Ge₃Te (P4/mmm, No. 123) was studied in WC (remark: doubtful), where its DOS near EF (about ±0.2 eV) equals 0.470 states/eV per atom and its mean carrier speed at the Fermi energy equals 8.179 10⁵ m/s.
Within WC, Cu₅Ta (P4/mmm, No. 123) is found to have a DOS near EF (about ±0.2 eV) of 0.497 states/eV per atom.
AlAuNb (P6̄m2, No. 187) was studied in r2SCAN+rVV10, where its DOS near EF (about ±0.2 eV) equals 0.595 states/eV per atom, its mean carrier speed at the Fermi energy equals 2.927 10⁵ m/s, its Drude plasma energy ħω_p averaged over directions equals 3.093 eV, its Drude ħω_p (ab-plane component) equals 3.219 eV, its Drude plasma frequency for light polarized along c equals 2.826 eV and its bulk resistivity × MFP, directional mean equals 16.48 10⁻¹⁶ Ω m².
Ni₃Zn₂As (R3̄m, No. 166) was studied in mBEEF (remark: doubtful: the average over energy may be far from the value at the Fermi level itself, and can even change the other way), where its DOS near EF (about ±0.2 eV) equals 0.539 states/eV per atom.
Within WC+SOC, ZrP2 (P6/mmm) (on the lattice of ZrGa2) is found to have a DOS near EF (about ±0.2 eV) of 0.539 states/eV per atom and a mean carrier speed at the Fermi energy of 7.373 10⁵ m/s.
Within r2SCAN+D3(BJ), Au₅Nb (Cmmm, No. 65) (under uniaxial strain of -0.8% in the [001] direction) is found to have a DOS near EF (about ±0.2 eV) of 0.777 states/eV per atom, a strain energy per atom of 0.095 meV per atom and a σ (uniaxial, tension positive) of -0.371 GPa.
Within MN15-L, CuAu₂Pt₃ (P3̄m1, No. 164) is found to have a DOS near EF (about ±0.2 eV) of 0.457 states/eV per atom.
Au₂Ti (I4/mmm, No. 139) (under biaxial strain of +2.4% in the (100) plane) was studied in GGA-PBEsol, where its DOS near EF (about ±0.2 eV) equals 0.587 states/eV per atom, its mean carrier speed at the Fermi energy equals 2.411 10⁵ m/s, its spin polarization near EF equals 23.77 %, its maximum local spin moment equals 0.297 Bohr magnetons, its strain energy per atom equals 4.854 meV per atom and its average in-plane normal stress (+ tensile, − compressive) equals 2.218 GPa.
Within rev-vdW-DF2, Li7P (Fm-3m) is found to have a DOS near EF (about ±0.2 eV) of 0.381 states/eV per atom.
CoZr₂Si₂ (C2/m, No. 12) was studied in HSE, where its DOS near EF (about ±0.2 eV) equals 0.461 states/eV per atom.
Within GGA-PBEsol, V8Rh (I4/mmm) (+2.4% uniaxial strain along [001], other dimensions held) is found to have a DOS near EF (about ±0.2 eV) of 1.113 states/eV per atom, a strain energy per atom of 6.881 meV per atom and a σ (uniaxial, tension positive) of 7.221 GPa.
L12 Pd₃Mn (Pm3̄m, No. 221) was studied in WC, where its DOS near EF (about ±0.2 eV) equals 1.023 states/eV per atom, its mean carrier speed at the Fermi energy equals 3.168 10⁵ m/s, its spin polarization near EF equals -6.36 % and its maximum local spin moment equals 3.852 Bohr magnetons. Measurements on Pd3Mn (I4/mmm) find an ordered moment of 4 μB (powder, for Mn, neutron diffraction).